DFT results

Calculations on monoclinic double perovskite NbYSr2O6 with r²SCAN yield a volume of 14.1 Å³/atom. Measurements on it find a volume of 14.05 Å³/atom (293 K, diffraction).
Calculations on rhombohedral Ni4CaO8 (space group R-3m) with r2SCAN+U yield a volume of 11.9 Å³/atom.
Calculations on monoclinic V5C2 (space group C2/c) with r²SCAN yield a volume of 10.6 Å³/atom.
With r²SCAN, we obtain for trigonal Ti6Ge2C (space group P-3m1) a volume of 15.4 Å³/atom.
With r²SCAN, we obtain for orthorhombic Be4OS3 (space group Pmn21) a volume of 12.3 Å³/atom.
Calculations on cubic GaSc4Te3 (space group Pm-3m) with r2SCAN+rVV10 yield a volume of 24.2 Å³/atom.
Calculations on tetragonal Nb5Te4 (space group I4/m) with r²SCAN yield a volume of 22.2 Å³/atom. In the lab, it shows a volume of 21.63 Å³/atom (diffraction).
With r²SCAN, we obtain for hexagonal Fe3Sc2Si (space group P63/mmc) a volume of 14.5 Å³/atom.
Calculations on orthorhombic Al4FeCa (space group Pmma) with r²SCAN yield a volume of 17.8 Å³/atom.
Calculations on YMgSn2 (space group I-42m) with r²SCAN yield a volume of 25.0 Å³/atom.
With r²SCAN, we obtain for orthorhombic GaCdON (space group Pca21) a volume of 13.4 Å³/atom.
Calculations on monoclinic Ga2Si2O7 (space group P21/c) with r²SCAN yield a volume of 10.9 Å³/atom.
With r²SCAN, we obtain for rhombohedral ZnTi4N2 (space group R-3m) a volume of 12.7 Å³/atom.
Calculations on orthorhombic GaTa (space group Cmmm) with r²SCAN yield a volume of 16.4 Å³/atom.
Calculations on Mn6GeSi (space group P4/mmm) with r²SCAN yield a volume of 12.4 Å³/atom.
With r²SCAN, we obtain for TiNb3C4 (space group Pm-3m) a volume of 11.0 Å³/atom.
With r²SCAN, we obtain for rhombohedral Mg3Y4O9 (space group R32) a volume of 13.8 Å³/atom.
With r2SCAN+rVV10, we obtain for rock-salt LuTe (space group Fm-3m) a volume of 26.9 Å³/atom. Experimentally, it has a volume of 26.48 Å³/atom (diffraction).
With r²SCAN, we obtain for orthorhombic ordered Mg0.5Hg0.5Se (space group Pmn21) a volume of 27.8 Å³/atom.
Calculations on monoclinic Hf6ScN (space group C2/c) with r²SCAN yield a volume of 20.1 Å³/atom.
Calculations on orthorhombic AlLa3Ge (space group Pmc21) with r²SCAN yield a volume of 30.1 Å³/atom.
With r²SCAN, we obtain for Y2Hf2N3 (space group R-3m) a volume of 15.0 Å³/atom.
With r²SCAN, we obtain for orthorhombic Sc2Se3 (space group Fddd) a volume of 24.2 Å³/atom.
With r2SCAN+rVV10, we obtain for monoclinic Pb2SO4F2 (space group C2/c) a volume of 14.2 Å³/atom. Experimentally, it has a volume of 14.53 Å³/atom (diffraction).